Computed values

| formula | symmetry | lab value | theory | remark | cell volume per atom [Å3/atom] |
|---|---|---|---|---|---|
| ordered ZnSe0.5Te0.5 | Pmn21, #31 | - | PBEsol | - | 25.1 |
| GeSiO4 | C2221 | - | PBEsol | - | 14.5 |
| scandium aluminate | R-3c, #167 | ScAlO3 (Pnma): volume 9.30 Å³/atom (293 K, diffraction) | PBE | - | 9.7 |
| Mo | Im-3m | volume 15.57 Å³/atom (diffraction) | PBE | - | 15.8 |
| LaCrGe3 | P63/mmc | volume 19.20 Å³/atom (295 K, diffraction) | PBEsol | - | 18.4 |
| nickel monoaluminide | R-3m, #166 | NiAl (Pm-3m): volume 11.96 Å³/atom (diffraction) | PBE | - | 12.6 |
| TaZrN | P4/nmm, #129 | - | PBEsol | - | 14.5 |
| MgZnH4Se2O10 | P-1, #2 | - | PBE | - | 11.3 |
| ordered Hg0.25Zn0.75Se | Cm, #8 | - | SevenNet-0 (machine-learned potential) | - | 25.3 |
| K2Au8Sn3Ge | Fmm2, #42 | - | PBE | - | 24.1 |
| MgPb | Pmma, #51 | - | EAM (force field) | doubtful: it relaxed to a cell whose proportions differ from the given one's by over 8% | 25.7 |
| Ga2Ge2O7 | C2/c, #15 | - | PBE | - | 12.6 |
| ScIn2AlN4 | Pmm2, #25 | - | PBE | - | 11.6 |
| SrCaTiRuO6 | Pmmm, #47 | - | PBE | - | 12.0 |
| Al2GaB3N3As3 | P-62m, #189 | - | PBE+D3(BJ) | - | 15.4 |
| BiSbSeTe2 | R3m, #160 | - | LDA | - | 30.0 |